{"compound": "Na2ZnSiSe4", "space_group": "I-42m", "method": "DFT (r2SCAN)", "volume [Å³ per atom]": 26.0}
{"compound": "GaCl2", "space_group": "Cm", "method": "r²SCAN+rVV10", "volume [Å³ per atom]": 27.5, "experimental value": "GaCl2 (Pnna): volume = 27.92 Å³/atom (diffraction)"}